Calculated properties

| formula | symmetry | system | functional | remark | result | experiment |
|---|---|---|---|---|---|---|
| Sc2BC2 | I4/mmm | - | DFT-r2SCAN | - | volume per atom 12 Å³/atom | - |
| YGaTeO6 | P-31c | (10-11) surface | DFT-r2SCAN | may be polar | surface energy per unit area 1.4 J/m2 | - |
| Rb₂AgLuF₆ | No. 14 | - | DFT-HSE06 | - | optical permittivity ε_opt 2.14; lowest zone-centre optical mode frequency 37 cm^-1; top of the phonon spectrum at Γ with the LO–TO correction applied 487 cm^-1 | - |
| Pb₃SnO₈ | No. 71 | - | DFT-r2SCAN | - | shear elastic modulus 58 GPa; modulus of elasticity 154 GPa | - |
| ScTe₂ | No. 71 | - | DFT-HSE06 | - | calculated energy band gap 0.0 eV | - |
| dolomite-type BaTi(BO3)2 | R-3 | (10-17) surface | DFT-r2SCAN | - | surface energy per unit area 0.7 J/m2 | - |
| Cr₃Ir₇ | No. 38 | - | DFT-r2SCAN | - | bulk modulus 276 GPa | - |
| V2CAs | P63/mmc | - | DFT-r2SCAN | - | ħω_p (r²SCAN) 4.10 eV; line resistivity at 8 nm linewidth and 300 K (square cross-section, r2SCAN) 32.5 μΩ·cm; phonon-limited resistivity at 77 K from the Ziman formula (r2SCAN) 2.05 μΩ·cm; Drude momentum relaxation time at T = 300 K calculated with r²SCAN 10.0 fs; temperature coefficient of resistivity (TCR) due to electron-phonon scattering at 300 K, calculated with r2SCAN 0.439 % per K; ρ_max/ρ_min over crystal directions in r2SCAN 1.58 | - |
| Li₂BaPb₃ | No. 191 | - | DFT-PBEsol | - | formation enthalpy -0.4 eV per atom | - |
| Bi₂(SO₄)₃ | No. 148 | - | DFT-HSE06 | - | volume per atom 17 Å³/atom | - |
| Li₃MgGa₂ (101̄0) | No. 194 | - | DFT-r2SCAN | - | surface energy per unit area 0.7 J/m2 | - |
| MgSiAsP | No. 9 | temperature: 300, mass of: As, mass: 31.0 | Boltzmann equation in r2SCAN, with As's mass set to 31 | - | orientation-averaged phonon thermal conductivity at 300 K from the Boltzmann transport equation using r²SCAN and a modified mass for one element 22.82 W/m·K; lattice thermal conductivity along the most conductive direction at 300 K (BTE, r2SCAN, atomic mass of one element changed) 23.55 W/m·K; lattice thermal conductivity along the least conductive direction at 300 K (BTE, r2SCAN, one element's atomic mass modified) 22.27 W/m·K; κ_L,max/κ_L,min at 300 K (r²SCAN, BTE, mass of one element modified) 1.06; r2SCAN BTE isotope-pure κ_ph at T = 300 K, averaged over directions, with one element assigned a different mass 23.29 W/m·K; average phonon linewidth-to-frequency ratio at 300 K from the r2SCAN Boltzmann transport equation with the mass of one element modified 0.64 % | - |
| GaAl₄Sb₅ | No. 82 | temperature: 300 | r2SCAN+rVV10 | - | lattice thermal conductivity along the c axis at 300 K (BTE, r2SCAN) 38.66 W/m·K | - |
| Sc₂Ir₃Ga₉ | No. 63 | - | Meep, on r2SCAN | - | WGP ER (λ = 365 nm) 37.5 dB; WGP transmission T (λ = 365 nm) 64 % | - |
| CaMnO₃ | No. 62 | - | an independent-particle absorption spectrum (r2SCAN, shifted to HSE06's gap) | - | calculated absorption onset relative to the band gap 0.05 eV; birefringence (λ = 589 nm) 0.022; n at 589 nm 2.87 | - |
| SrMg4Tl2 | P42/mnm | - | r2SCAN, with independent particles | - | film extinction coefficient at 193 nm 1.60; n (film, λ = 193 nm) 0.41 | - |
| Mn₂Mo₃O₈ | No. 186 | - | Boltzmann equation in r2SCAN | without scattering by spins | ratio of maximum to minimum directional lattice thermal conductivity at 300 K from the Boltzmann transport equation with the r2SCAN functional 1.94; smallest principal value of the lattice thermal conductivity tensor at 300 K from the Boltzmann transport equation with r²SCAN 6.35 W/m·K; directionally averaged lattice contribution to the thermal conductivity at 300 K (DFT, r2SCAN) 10.33 W/m·K | - |
| Sc₂GeTe₄ | No. 12 | - | strained cells' stresses (r2SCAN+rVV10) | - | P-wave modulus M as provided to AMSET 76 GPa | - |
| scheelite-type CaZnF₄ | - | - | r2SCAN+rVV10 | - | net magnetic moment μ 0.0 μ_B/atom | - |
| Mg₂CdO₃ | No. 164 | - | DFT-r2SCAN | - | r2SCAN-BTE κ_l ∥ a at 300 K 11.63 W/m·K; lattice contribution to the thermal conductivity along b at 300 K (Boltzmann transport, r2SCAN meta-GGA) 11.63 W/m·K; lattice thermal conductivity along the c axis at 300 K (BTE, r2SCAN) 7.99 W/m·K; κ-weighted median phonon MFP (r2SCAN, BTE, 300 K) 14.8 nm; average LTC at 300 K excluding isotope scattering, from r2SCAN Boltzmann transport calculations 10.76 W/m·K; four-phonon contribution to the total scattering rate of heat-carrying phonons at 300 K (BTE, r2SCAN) 7.2 % | - |
| PtSe₂ | No. 164 | temperature: 300 | r2SCAN+rVV10 | without scattering by electrons | phonon thermal conductivity κ_ph in the direction where it is highest, from the Boltzmann equation with r2SCAN at 300 K 53.97 W/m·K; average LTC at 300 K excluding isotope scattering, from r2SCAN Boltzmann transport calculations 39.20 W/m·K; r2SCAN-BTE κ_l ∥ a at 300 K 53.97 W/m·K; lattice contribution to the thermal conductivity along b at 300 K (Boltzmann transport, r2SCAN meta-GGA) 53.97 W/m·K; lattice thermal conductivity along the c axis at 300 K (BTE, r2SCAN) 2.98 W/m·K | thermal conductivity = 39.3 W/(m K) (in the basal plane, 119 nm thick flake, from Eg mode, optothermal Raman), thermal conductivity = 4.6 W/(m K) (give or take 0.7, along c, at room temperature, by frequency-domain thermoreflectance, on a bulk crystal) |
| MgHg₃S₄ | No. 121 | - | r2SCAN+rVV10 | - | bulk modulus 61 GPa | - |
| La₃NiAu₃ (32̄1̄2) | No. 148 | spin polarisation off | r2SCAN+rVV10 | - | surface energy per unit area 1.1 J/m2 | - |
| Cs₃Mo₂N₅ | No. 80 | - | DFT-r2SCAN | - | calculated energy band gap 1.9 eV | - |
| Hf₂Sn (112̄0) | No. 194 | - | DFT-r2SCAN | - | surface energy per unit area 1.4 J/m2 | - |
| Ca₇Bi₃O₂ | No. 65 | - | vdW-DF-cx | - | ρ 5.38 g/cc; energy above the lowest-energy combination of other phases 89 meV per atom; density of states at the Fermi level 0.33 per eV per atom | - |
| Sr₅Ir₆O₁₈ | No. 204 | - | r2SCAN, with independent particles | - | film extinction coefficient at 248 nm 0.90; n (film, λ = 248 nm) 2.24 | - |
| Cd2SnSiAs4 | I-4 | (103) surface | r2SCAN+rVV10 | - | surface energy per unit area 0.8 J/m2 | - |
| Mg3GeN3 | R-3 | - | DFT-r2SCAN | - | r2SCAN-BTE κ_l ∥ a at 300 K 5.88 W/m·K; lattice contribution to the thermal conductivity along b at 300 K (Boltzmann transport, r2SCAN meta-GGA) 5.88 W/m·K; lattice thermal conductivity along the c axis at 300 K (BTE, r2SCAN) 5.01 W/m·K; κ-weighted median phonon MFP (r2SCAN, BTE, 300 K) 56.3 nm; average LTC at 300 K excluding isotope scattering, from r2SCAN Boltzmann transport calculations 5.64 W/m·K; four-phonon contribution to the total scattering rate of heat-carrying phonons at 300 K (BTE, r2SCAN) 4.7 % | - |
| Sc₃In₅O₁₂ | No. 230 | - | G0W0 with spin-orbit coupling | - | calculated energy band gap 3.6 eV | - |
| ScGe₂ | No. 63 | - | DFT-r2SCAN | - | net magnetic moment μ 0.0 μ_B/atom | - |
| MgIn₂O₄ | No. 74 | - | DFT-r2SCAN | - | optical permittivity ε_opt 3.97 | - |